Computed values

At the r2SCAN+D4 level, tetragonal AGSe [P-4m2] shows a volume of 24.5 Å³ per atom. In experiments on AgGaSe2 (I-42d), the volume is 24.42 Å³/atom (diffraction). According to MACE-MPA-0 (machine-learned potential), Mg2CdHg3O6 [C2/m] has a volume of 15.0 Å³ per atom.